Calculated properties

Compound & Symmetry & Case & Theory & Calculated band gap [eV] & experimental value \\
\hline
GeHfO$_3$ & No. 221 & - & AM05 & 1.4 & - \\
ordered W$_{0.5}$Mo$_{0.5}$O$_3$ & No. 4 & biaxially strained by +1.6% in the (001) plane & PBE & 1.3 & - \\
SrScCu10 & P6/mmm & - & PBE+SOC & 0.0 & - \\
Co$_7$Mo$_3$Ti$_3$ & No. 160 & - & LDA & 0.0 & - \\
magnesium dichloride (MgCl$_2$) & No. 51 & - & HSE06 & 5.7 & MgCl2 (R-3m): band gap 9.2 eV \\
CrN$_5$NbW$_3$ & No. 156 & - & PBEsol & 0.0 & - \\
Zn2SnGeO6 & R3 & - & PBEsol & 1.5 & - \\
BiNaO$_6$Zr$_2$ & No. 99 & - & GW (G0W0@PBE) & 3.8 & - \\
RhRu$_3$ & No. 25 & - & BLYP & 0.0 & - \\
titania (TiO$_2$) & No. 227 & biaxially strained by +2.25% in the (001) plane & GFN1-xTB (tight binding) & 3.1 & TiO2 (TiO2(B)): band gap 3.0 eV (n-type) \\
germanium oxide (GeO$_2$) & No. 20 & - & PBE & 3.2 & GeO2 (rutile, P42/mnm): band gap 4.68 eV (10 K, optical absorption) \\
Ti2Nb3CrN6 & P3m1 & - & r2SCAN & 0.0 & - \\
InTe & - & sheet, on the lattice of InSe & HSE06 & 1.9 & - \\
ordered Al$_{0.5}$Ga$_{1.5}$O$_3$ & No. 6 & - & HSE06@PBE & 3.9 & Al0.5Ga1.5O3 (alloy, monoclinic beta, C2/m): band gap 5.15 eV (film, XPS energy loss onset) \\
GeN$_2$OSi & No. 8 & - & HSE06+D3(BJ) & 5.2 & - \\
ordered In$_{0.5}$Ga$_{0.5}$P & No. 156 & - & RPBE & 0.5 & In0.5Ga0.5P (alloy, F-43m): band gap 1.9 eV (298 K, direct, random alloy (disordered Ga/In)) \\
IrRu & No. 187 & under biaxial strain of +1% in the (10$\bar{1}$0) plane, other dimensions fixed & SCAN & 0.0 & - \\
Ag$_5$InSbSn & No. 25 & under biaxial strain of +3% in the (001) plane, other dimensions fixed & SCAN & 0.0 & - \\
GeO$_8$SiSn$_2$ & No. 35 & - & PBEsol+D3(BJ) & 1.4 & - \\
magnesium diiodide (MgI$_2$) & - & freestanding sheet & HSE06 & 4.9 & - \\
c-zirconium oxide & - & at 8 gigapascals & LDA & 3.4 & ZrO2 (cubic fluorite, Fm-3m) at ambient pressure: band gap 5.8 eV (indirect) \\
InS & C2/m & - & GW (G0W0@PBE) & 1.3 & InS (orthorhombic, Pnnm): band gap 2.11 eV (single crystal, 10 K, optical absorption) \\
alpha-GaAsO4 & P3121 & +2% biaxial strain in the (0001) plane & mBJ & 5.5 & - \\
KBr & Pm-3m & - & r²SCAN0 & 6.5 & KBr (Fm-3m): band gap 7.5 eV \\
tetragonal hafnium dioxide & - & under uniaxial strain of +1% in the [001] direction & PBE & 4.7 & unstrained HfO2 (phase not stated): band gap 5.8 eV (approximate value) \\
WN2 & P-6m2 & +2% uniaxial strain along [1-100] & HSE06 & 1.6 & - \\
AlGa$_5$N$_6$ & No. 157 & biaxially strained by +1.5% in the (0001) plane & optB88-vdW & 2.0 & - \\
AlGaO$_3$ & No. 155 & - & HSE06@PBE & 5.9 & AlGaO3 (alloy, R-3c): band gap 6.45 eV (film, XPS energy-loss onset) \\
NiSi$_4$Ti & No. 38 & at 4 gigapascals & MS2 & 0.0 & - \\
Tl3GeF7 & P4/mbm & +1.6% biaxial strain in the (001) plane & PBE0@PBE & 5.5 & - \\
CaSe$_2$Sn & No. 166 & biaxially strained by +1.5% in the (11$\bar{2}$0) plane & PBE & 1.0 & - \\
Mg$_5$O$_6$Zn & No. 10 & shear strain of +0.75% between the [001] and [100] directions & HSE06 & 5.2 & - \\